DFT results

formula & symmetry & case & functional & remark & highest optical phonon frequency at Γ [1/cm] & measured \\
\hline
ZrRuZn & P-62m & - & PET-OMat-S (machine-learned potential) & without LO-TO splitting & 218 & - \\
tetragonal PbGaAlTe4 & P4/nbm & - & DFT (PBEsol) & without LO-TO splitting & 324 & - \\
monoclinic ordered La3N2Se0.5S0.5 & C2/m & - & r2SCAN meta-GGA & without LO-TO splitting & 368 & - \\
B19 MoIr & Pmma & -1% uniaxial strain along [001] & HSE06 hybrid DFT & without LO-TO splitting & 233 & - \\
triclinic ordered PtI0.5Br1.5 & P1 & under biaxial strain of -2% in the (001) plane & DFT (PBEsol) & without LO-TO splitting & 245 & - \\
hexagonal hafnium diboride & - & under biaxial strain of +1.5% in the (10-10) plane & HSE06 hybrid DFT & without LO-TO splitting & 833 & - \\
tetragonal Sc2S & P4/nmm & (100)-plane biaxial strain: +1.5%, cell clamped out of plane & PET-OMat-S (machine-learned potential) & without LO-TO splitting & 341 & - \\
tetragonal MgLa2Y & P4/mmm & - & DFT (PBEsol) & without LO-TO splitting & 190 & - \\
2H-WSe2 & P63/mmc & +6.75% shear strain between [1-100] and [11-20] & DFT-LDA & without LO-TO splitting & 309 & unstrained WSe2 (P63/mmc): highest zone-centre phonon = 310 cm⁻¹ (resonant Raman scattering) \\
Si4C3Ge & Pmm2 & at 12 GPa & r2SCAN meta-GGA & without LO-TO splitting & 868 & - \\
NiCu2 & I4/mmm & - & HSE06 hybrid DFT & without LO-TO splitting & 243 & - \\
tetragonal SrAgAuGe2 & I-4m2 & - & DFT (PBEsol) & without LO-TO splitting & 221 & - \\
Sn3S5Se & P31m & -1.5% biaxial strain in the (0001) plane & r2SCAN+D3(BJ) & without LO-TO splitting & 347 & - \\
monoclinic Cd6Te5Se & Cm & (010)-plane biaxial strain: +2.25%, cell clamped out of plane & DFT (PBEsol) & without LO-TO splitting & 160 & - \\
Sc4As3S & Cmmm & +2% biaxial strain in the (001) plane & PET-MAD-S 1.6 (machine-learned potential) & without LO-TO splitting & 251 & - \\
monoclinic ordered Cd0.5Zn0.5Se0.75Te0.25 & Pm & [001], [010] shear strain component = +2.25% & r2SCAN meta-GGA & without LO-TO splitting & 206 & - \\